HfZr2TaN4 (space group P4mm) by MACE-MPA-0 (machine-learned potential) => isotropic shear modulus μ (Hill approximation) 105.5 GPa, isotropic Young's modulus in the Voigt–Reuss–Hill (VRH) scheme 281.1 GPa, C11 436.1 GPa, C12 264.4 GPa, C13 174.8 GPa, C33 429.2 GPa
Pb2TeS (space group R-3m), +1% uniaxial strain along [11-20] by PBEsol => cell length a 4.358 Å, lattice parameter c 21.21 Å, density 8.146 g/cc, average distance from each atom to its closest neighbor 3.025 Å, shortest Pb–neighbor distance in the first coordination shell 2.969 Å, maximum distance from Pb to its first-shell neighbors 3.193 Å
zinc-blende ZnS (space group F-43m) by PET-MAD-S 1.6 (machine-learned potential) (remark: without LO-TO splitting) => highest-frequency Γ mode without LO–TO splitting 277 cm⁻¹; vs experiment: highest zone-centre phonon 278 cm⁻¹ (at 16 K, by Raman scattering)
InGa2Al2N5 (space group Cm), +0.8% uniaxial strain along [001] by PBEsol (remark: doubtful) => mh* (harmonic average over directions) 0.950 m_0
SrBaHfZrO6 (space group P4/mmm) by rSCAN (remark: doubtful: the result may have an error that comes from the set-up or the analysis) => me* 0.50 m_0
ordered Ga0.5Al0.5As (space group P-4m2), -4.5% biaxial strain in the (001) plane by GW (G0W0 from PBE) => theoretical band gap 1.42 eV
Pb2BiTaO6 (space group P4/mmm) by PBE => D(E) averaged from about 0.2 eV below to about 0.2 eV above EF 0.141 states/eV per atom
K2Zn6O7 (space group P42/mnm), +0.75% biaxial strain in the (100) plane by HSE06 => theoretical direct band gap 2.504 eV
ordered PbS0.5Se0.5 (space group R-3m) by MACE-MPA-0 (machine-learned potential) => average volume per atom 28.7 Å3/atom
AuCu3-type MgPd3 by PBE => average volume per atom 15.6 Å3/atom
monoclinic NiP2 by PBE => B0 108 GPa
GaAl2As3 (space group Imm2), at 1.5 GPa by GLLB-SC (remark: doubtful) => me* 0.33 m_0
Pb3SnO (space group Pm-3m), on the lattice of Ca3SnO by SevenNet-l3i5 (machine-learned potential) => C11 39.73 GPa, C12 -29.25 GPa, C44 -1.47 GPa
ZnSiO3 (space group Cm), -1% biaxial strain in the (001) plane by rigid-ion Morse (force field) => strain energy 2.238 meV per atom, average in-plane normal stress (+ tensile, − compressive) -3.586 GPa
ordered In0.5Ga0.5S, 2D sheet by PET-OMAD-S+D3(BJ) (machine-learned potential) (remark: without LO-TO splitting) => highest-frequency Γ mode without LO–TO splitting 329 cm⁻¹
HfSnS2Se2 (space group P2/m), -0.5% biaxial strain in the (100) plane by RPBE (remark: doubtful: it includes the strain energy of another functional's geometry) => strain energy 3.328 meV per atom